Simulation summary

According to r2SCAN meta-GGA, a hydrogen interstitial (H_i) in Co2FeSi (cobalt iron silicide) (Fm-3m) has a change in total magnetic moment of the cell on adding one H atom of 0.37 μB.
According to rev-vdW-DF2, SbAsTe3 (R3m) has a net spin moment of 0.00 Bohr magnetons per atom.
When CdSnAs2 (I-42d) is measured, the Young's modulus is 75 GPa. At the r2SCAN+rVV10 level, cadmium tin diarsenide (CdSnAs2) (P-4m2) shows a G of 25 GPa and a Young's modulus of 65 GPa.
According to r2SCAN meta-GGA, stannic carbonate (Sn(CO3)2) (P21/c) has an E_compound − E_competing phases of 33 meV per atom.
At the the study of adsorption in HSE06+D4 (starting from r2SCAN's structures) level, the (10-10) surface of Sc2GaTe (scandium gallium telluride) (P63/mmc) shows an O* adsorption energy ΔE_ads (hybrid DFT, HSE06+D4) of -2.09 eV.
At the r2SCAN+rVV10 level, LuAcSe3 (lutetium actinium selenide) (Pnma) shows a mass density of 7.45 g/cc, an E_compound − E_competing phases of -16 meV per atom and a cohesive energy (E_coh) of 5.56 eV per atom.
According to r2SCAN+rVV10, Rb3SeS4 (P-4c2) has a mean atomic volume of 35.2 Å3/atom.
Experimentally, CoV2O6 (C2/m) has a saturation moment per atom of 0.5 μB (powder, in a saturating field, 2 K, SQUID-VSM). According to r2SCAN+U, monoclinic cobalt(II) metavanadate has a net spin moment of 0.00 Bohr magnetons per atom.